Crystal	Symmetry	expt.	Method	Volume [Å³/atom]
monoclinic NaBa3O2	P2_1/m, No. 11	-	r2SCAN meta-GGA	43.3
hexagonal CaCu2Si	P6_3/mmc, No. 194	-	r2SCAN meta-GGA	17.7
trigonal In2Ga3As3S3	P31m, No. 157	-	r2SCAN meta-GGA	24.6
γ2-AuZn3	-	volume 15.43 Å³/atom (diffraction)	r2SCAN meta-GGA	15.1